Task: estimate the DFT-LDA result for trigonal As₂CaMg₂ (space group #164).
Answer: volume 22 Å³/atom
Experimentally, it has a volume of 23.26 Å³/atom (diffraction).

Task: estimate the HSE06 hybrid DFT result for MgCd3SSe3 (space group R3m) (+2% biaxial strain in the (0001) plane).
Answer: volume 28 Å³/atom

Task: estimate the PET-OMat-S (machine-learned potential) result for orthorhombic CoGeMoRh₅ (space group #47).
Answer: bulk modulus 218 GPa

Q: What does r2SCAN meta-GGA give for monoclinic Cd₂Hg₂Se₅Zn (space group #8) (remark: without LO-TO splitting)?
A: The highest zone-center phonon frequency is 206 cm-1.

Q: What does DFT (PBEsol) give for tetragonal CaO₄Ru (space group #88) (+1% biaxial strain parallel to (001), zero out-of-plane strain) (remark: without LO-TO splitting)?
A: The highest zone-center phonon frequency is 814 cm-1.

Task: estimate the r2SCAN meta-GGA result for orthorhombic CMoN₂Nb₃ (space group #44).
Answer: formation energy -0.8 eV/atom

Q: What does r2SCAN meta-GGA give for LiTiPtTl (space group F-43m)?
A: The hole mass (harmonic mean over directions) is 0.843 m_e.

Q: What does HSE06 hybrid DFT give for monoclinic Mg₂N₂Ni (space group #12) (remark: doubtful)?
A: The calculated band gap is 0.9 eV.

Q: What does r2SCAN meta-GGA give for monoclinic CaSiZn (space group #12)?
A: The phonon-limited resistivity at 300 K is 53 μΩ cm.

Q: What does DD-RSH-CAM give for InAl2P3 (space group I-4m2) (at 8 GPa)?
A: The calculated smallest direct gap is 2.496 eV.

Q: What does PET-OMat-S (machine-learned potential) give for rhombohedral AlGa₂N₅Sc₂ (space group #160) (pressure: 9 GPa)?
A: The volume is 10 Å³/atom.

Task: estimate the HSE06+D3 result for CSe (space group Pnma) (at 1.5 GPa) (remark: without LO-TO splitting).
Answer: highest zone-center phonon frequency 1097 cm-1

Q: What does DFT (PBEsol) give for orthorhombic Ca₄OS₃ (space group #31) (under +2.4% shear between [100] and [010]) (remark: without LO-TO splitting)?
A: The highest zone-center phonon frequency is 374 cm-1.

Q: What does DFT (PBEsol) give for monoclinic Al₃GaN₂P₂ (space group #6)?
A: The mean electron effective mass is 0.24 m_e.

Q: What does PET-MAD-S 1.6+D3(BJ) (machine-learned potential) give for Ga4AlAs5 (space group R3m) (remark: without LO-TO splitting)?
A: The highest zone-center phonon frequency is 381 cm-1.

Q: What does DFT (PBEsol) give for ε-Fe2N-type CV₂?
A: The density of states within about 0.2 eV of the Fermi level is 0.537 states/eV per atom, the shear modulus (Hill average) is 138.5 GPa, the Young's modulus (Hill average) is 353.9 GPa, the elastic constant C11 is 450.9 GPa, the elastic constant C12 is 189.2 GPa and the elastic constant C13 is 162.5 GPa.

Task: estimate the SevenNet-0 (machine-learned potential) result for monoclinic AgAl₂Cu (space group #8).
Answer: bulk modulus 110 GPa

Q: What does optPBE-vdW give for TiMoS3Se (space group P3m1)?
A: The lowest optical phonon at the zone centre (negative if imaginary) is 22.13 cm⁻¹.

Q: What does r2SCAN meta-GGA give for monoclinic AuLaSe₂ (space group #12) (in the unit cell of LaAuS₂)?
A: The lowest optical phonon at the zone centre (negative if imaginary) is 10.15 cm⁻¹, the mean electronic relative permittivity is 7.122 and the long-wavelength refractive index (mean over directions) is 2.669.

Task: estimate the DFT (PBEsol) result for monoclinic Al₂As₂GaP (space group #8) (remark: doubtful).
Answer: mean electron effective mass 0.32 m_e

Q: What does N12 give for monoclinic CaMoO₆Pb₂ (space group #12)?
A: The elastic Debye temperature is 311.7 K.

Q: What does DFT-LDA give for monoclinic Al₄FeIr₆Mn (space group #12)?
A: The density of states within about 0.4 eV of the Fermi level is 0.527 states/eV per atom, the spin polarisation near the Fermi level is -24.98 % and the largest spin moment on one atom is 3.552 μB.

Q: What does DFT (PBEsol) give for Mg4SeTe3 (space group I-42m) (-0.8% biaxial strain in the (001) plane)?
A: The calculated band gap is 2.2 eV.

Task: estimate the HSE06 hybrid DFT result for orthorhombic As₄La₃Y (space group #65).
Answer: lowest optical phonon at the zone centre (negative if imaginary) 80.61 cm⁻¹

Q: What does r2SCAN meta-GGA give for orthorhombic BaGe₂PdSi (space group #42)?
A: The density of states within about 0.4 eV of the Fermi level is 0.346 states/eV per atom.

Task: estimate the r2SCAN meta-GGA result for rhombohedral MoPt₃ (space group #166).
Answer: density 18.50 g/cm³, mean distance to the nearest neighbour 2.739 Å, lattice constant a 2.771 Å, lattice constant c 27.58 Å and mean distance from the Pt site to its 12 nearest neighbours 2.798 Å

Q: What does PET-MAD-S 1.6 (machine-learned potential) give for tetragonal NbPt₄V₃ (space group #139)?
A: The formation energy is -0.6 eV/atom.

Task: estimate the DFT (PBEsol) result for trigonal Rh₉TiV₂ (space group #164) (remark: without LO-TO splitting).
Answer: highest zone-center phonon frequency 279 cm-1

Task: estimate the PET-OMat-S (machine-learned potential) result for orthorhombic Co₂LaLuSi₂ (space group #74) (uniaxial strain ε = -1.2% along [100]) (remark: doubtful: it relaxed to a cell whose proportions differ from the given one's by over 8%).
Answer: lowest optical phonon at the zone centre (negative if imaginary) 78.91 cm⁻¹

Task: estimate the DFT (PBEsol) result for Ag4SrPbO4 (space group C2).
Answer: bulk modulus 44 GPa

Q: What does DFT-LDA give for tetragonal GaMoNbSc (space group #99) (remark: without LO-TO splitting)?
A: The highest zone-center phonon frequency is 274 cm-1.

Q: What does PET-OMat-S (machine-learned potential) give for rhombohedral Mg₂Ni₃Si (space group #166) (remark: without LO-TO splitting)?
A: The highest zone-center phonon frequency is 422 cm-1.